compound	symmetry	system	theory	remark	result	experiment
tetragonal TiWNbCo₉	P4mm	-	DFT (PBE)	-	density of electronic states g(E) within roughly 0.4 eV on either side of the Fermi level 1.078 states/eV per atom	-
MnTe	Cmcm	-1.2% uniaxial strain along [010]	DFT (PBEsol)	-	net magnetization 0.00 Bohr magnetons per atom	-
rock-salt CrN	Fm-3m	-	DFT (PBEsol)	not the ground state; without LO-TO splitting	highest Γ-point phonon frequency 275 cm⁻¹	CrN (Fm-3m): highest zone-centre phonon = 403 cm⁻¹ (film, 300 K, far-infrared ellipsometry)
CaPbHf2O6	P4mm	-	DFT-LDA	-	calculated minimum direct band gap 3.478 eV	-
monoclinic Cu₂InAlO₄	C2/m	-	DFT (PBEsol)	without LO-TO splitting	highest Γ-point phonon frequency 706 cm⁻¹	-
CdCl2	P-4m2	-	r2SCAN+rVV10	-	ΔE_f -1.28 eV per atom	CdCl2 (C19, R-3m): formation enthalpy = -391.5 kJ/mol (298.15 K)
hexagonal Ti₆GaSb	P-6m2	-	PET-OMat-S (machine-learned potential)	without LO-TO splitting	highest Γ-point phonon frequency 266 cm⁻¹	-
rhombohedral Co₃Sn₂	R-3m	+4.5% biaxial strain in the (0001) plane, other dimensions held	r2SCAN meta-GGA	-	net magnetization 0.89 Bohr magnetons per atom	-